yttrium scandium indium nitride (YSc2In2N5) (R3m, no. 160), neutral N vacancy (site 5 of 5), 30 atoms per supercell by r²SCAN -> mean outward displacement of first-shell atoms from the defect site 0.064 angstrom, greatest distance moved by any host atom 0.146 angstrom
Mo (Im-3m), (110) surface, 19.9 Å film by r2SCAN+D3(BJ)-ATM -> vacuum work function 4.6 eV; vs observed: work function = 4.95 eV ((110) face)
hafnium germanide (Hf2Ge) (I4/mcm, no. 140), neutral Ge vacancy, Hf-rich limit, 24-atom supercell by revPBE (remark: doubtful: it includes the strain energy of another functional's geometry) -> ΔEf 1.0 eV
alpha-tin monosulfide (Pnma, no. 62), ultrathin sheet, thickness of 3 layers by rVV10 -> computed energy gap 1.2 eV; vs observed: SnS (orthorhombic monolayer, Pnma): optical gap = 1.4 eV (monolayer, UV-visible absorption)